Simulation summary

[AM05] Ga3AlPAs3 (space group P3m1), -1% (0001) biaxial strain: volume = 21.8 Å³/atom
[vdW-DF2] SrSn4Se5 (space group Immm): volume = 31.6 Å³/atom
[r2SCAN] RuSn (space group P6_3/mmc): volume = 19.6 Å³/atom
[MACE-MPA-0 (machine-learned potential)] Be2Mg2Se3Te (space group R3m), -2% uniaxial strain along [1-100]: volume = 23.2 Å³/atom
[MACE-MPA-0 (machine-learned potential)] CaNiRuGe2 (space group I-4m2): volume = 17.6 Å³/atom
[r2SCAN] CaZrPt2 (space group P4/mmm): volume = 20.3 Å³/atom
[HSE06] MgLu2HfO6 (space group R-3): volume = 12.5 Å³/atom
[PET-MAD-S 1.6 (machine-learned potential)] TlMgRhI6 (space group P312): volume = 39.1 Å³/atom
[MACE-MPA-0 (machine-learned potential)] Mn2CoGe (space group F-43m): volume = 11.9 Å³/atom
[revTPSS] SrCaO2 (space group P4/nmm), 4 + 4 superlattice: volume = 15.8 Å³/atom
[PBEsol] CrB4 (space group Immm), uniaxial strain ∥ [100]: +1.6%: volume = 7.4 Å³/atom [expt.: unstrained CrB4 (Immm): volume = 7.48 Å³/atom (293 K, diffraction)]
[r2SCAN] YHfGa6 (space group P4/mmm): volume = 17.9 Å³/atom
[HSE06] Cd2Zn2SeS3 (space group C2): volume = 23.3 Å³/atom
[SevenNet-l3i5 (machine-learned potential)] In3AlSb2As2 (space group C2), under 1 GPa pressure: volume = 30.6 Å³/atom
[PET-OMat-S (machine-learned potential)] Au2HgSiSe4 (space group I-42m): volume = 26.4 Å³/atom
[PBEsol] PbSi7C2Ge6 (space group Imm2), +0.8% uniaxial strain along [001]: volume = 18.6 Å³/atom